Computed values

| crystal | symmetry | system | method | remark | result | lab value |
|---|---|---|---|---|---|---|
| GdScO3 | #156 | - | PBE0 | doubtful: the step to a band edge, which was taken from another method's bands, may not hold here | computed band-gap energy 6.03 eV | - |
| ordered Sn0.5Ge0.5O2 | #65 | +1.6% uniaxial strain along [100] | DFT-PBE | - | strain energy per atom 2.485 meV atom⁻¹; uniaxial normal stress (compression negative) 4.753 GPa | - |
| NaCuF2 | #123 | - | DFT (LDA) | doubtful | D(E) averaged from about 0.2 eV below to about 0.2 eV above EF 0.190 states/eV per atom | - |
| GeSc2Se2Te2 | #119 | +1% biaxial strain in the (001) plane | PET-OMat-S (machine-learned potential) | - | strain energy per atom 2.150 meV atom⁻¹; mean in-plane stress σ∥ (positive = tensile) 1.263 GPa | - |
| CrMoRu6 | #25 | - | DFT-PBEsol | - | D(E) averaged from about 0.2 eV below to about 0.2 eV above EF 1.011 states/eV per atom | - |
| As2S3 | - | nanosheet | TPSS | - | ionization potential (IP) 5.47 eV | - |
| ordered AlP0.5As0.5 | #8 | - | DFT-PBE | - | longitudinal wave speed cL in a polycrystal 6.647 km/s; speed of sound (shear waves, polycrystal) 3.801 km/s; θD from the mean sound velocity 447.8 K | - |
| MgZnHgTe3 | #20 | - | r2SCAN+D3(BJ)-ATM | - | me* 0.12 m₀ | - |
| ordered Sn1.5Ge0.5C | #119 | - | PET-OMat-S (machine-learned potential) | without LO-TO splitting | ω_max(Γ) 498 cm-1 | - |
| SrCd2CO | #156 | on the lattice of SrZn2CO | DFT-PBE | - | D(E) averaged from about 0.2 eV below to about 0.2 eV above EF 0.183 states/eV per atom | - |
| CsCl-type CoFe | - | -3.6% biaxial strain in the (001) plane, other dimensions held | DFT-PBE | - | total magnetic moment per atom 2.16 μB/atom | unstrained CoFe (CsCl type (B2), Pm-3m): saturation moment per atom 2.35 μB (atomically ordered) |
| TaSTe | #216 | - | DFT-PBE | - | cell volume per atom 25.1 Å³/atom | - |
| LaFe3Sn2 | P6/mmm | - | WC | - | cell volume per atom 18.8 Å³/atom | - |
| In2VPO8 | Amm2 | +1.2% biaxial strain in the (001) plane | HSEsol | - | computed band-gap energy 4.43 eV | - |
| Sb2SeTe2 | - | nanosheet, +0.5% uniaxial strain along a shortest lattice vector | HSE06@PBE | doubtful | ionization potential (IP) 5.53 eV | - |
| Co3PdB2 | #42 | +3% uniaxial strain along [001] | DFT-r2SCAN | - | D(E) averaged from about 0.2 eV below to about 0.2 eV above EF 0.703 states/eV per atom; spin polarisation of the electronic states near the Fermi level -70.20 %; largest atomic spin magnetic moment 1.498 μB | - |
| Sr2HfPbO6 | #123 | - | DFT-PBE | - | me* 0.20 m₀ | - |
| Pb2HgSeTe2 | #164 | - | DFT-PBE | - | density 8.351 g/cm^3; average distance from each atom to its closest neighbor 3.108 Å; unit-cell edge length a 4.479 Å; unit cell dimension c 10.86 Å; average distance from the Hg site to its 6 nearest neighbors 3.099 Å | - |
| L12 Pt3Ga | - | - | DFT-r2SCAN | - | cell volume per atom 14.9 Å³/atom | Pt3Ga (P4/mbm): volume 14.76 Å³/atom (diffraction) |
| NbWMo2S8 | #25 | +0.8% uniaxial strain along [100] | GFN1-xTB (tight binding) | - | D(E) averaged from about 0.4 eV below to about 0.4 eV above EF 0.376 states/eV per atom; strain energy per atom 0.575 meV atom⁻¹; uniaxial normal stress (compression negative) 1.111 GPa | - |
| ZrScInC | #187 | - | rev-vdW-DF2 | - | D(E) averaged from about 0.2 eV below to about 0.2 eV above EF 0.620 states/eV per atom | - |
| NbMoCN | #160 | - | optB88-vdW | - | D(E) averaged from about 0.2 eV below to about 0.2 eV above EF 0.400 states/eV per atom; mean Fermi speed 5.114 10⁵ m/s | - |
| LiAgF2 | R-3m | - | DFT-PBE | without LO-TO splitting | ω_max(Γ) 458 cm-1 | - |
| KScHf2O6 | #38 | - | DFT-r2SCAN | - | density 6.474 g/cm^3; average distance from each atom to its closest neighbor 2.084 Å; unit-cell edge length a 8.162 Å; unit-cell parameter b 5.675 Å; unit cell dimension c 5.949 Å; average distance from the Hf site to its 6 nearest neighbors 2.078 Å | - |
| scheelite-type AgTcO4 | - | +2% uniaxial strain along [001] | r2SCAN+SOC | - | computed band-gap energy 1.62 eV | - |
| C15 TaV2 | - | +2.4% biaxial strain in the (001) plane | DFT-PBE | - | density 10.17 g/cm^3; average distance from each atom to its closest neighbor 2.644 Å; d_min(Ta–first shell) 2.900 Å; maximum first-shell bond length around tantalum 3.109 Å; lattice strain Δd/d0 of the (001) planes -2.915 % | - |
| zinc-blende ZnTe | - | - | DFT-PBE | doubtful | ε(0) 12.1 | static permittivity 10.1 (zincblende, single crystal, clamped) |
| Ta2VN3 | #174 | -0.8% uniaxial strain along [1-100] | DFT-PBEsol | - | unit-cell edge length a 5.059 Å; unit cell dimension c 2.822 Å; density 12.01 g/cm^3; average distance from each atom to its closest neighbor 2.042 Å; d_min(Ta–first shell) 2.012 Å; maximum first-shell bond length around tantalum 2.129 Å | - |
| MgZn6O7 | R3m | +3% biaxial strain in the (0001) plane | rigid-ion Morse (force field) | - | cell volume per atom 12.1 Å³/atom | - |
| Ge2Bi2Te5 | #8 | -2% uniaxial strain along [010] | DFT-PBEsol | - | maximum first-shell bond length around tellurium 3.294 Å; average lateral strain 0.176 % | - |
| antifluorite Mg2Ge | #225 | - | MACE-MPA-0 (machine-learned potential) | - | lowest zone-centre optic mode frequency (negative when imaginary) 207.8 cm-1 | - |
| Zr2NiP2 | #194 | - | DFT-PBE | - | cell volume per atom 16.1 Å³/atom | - |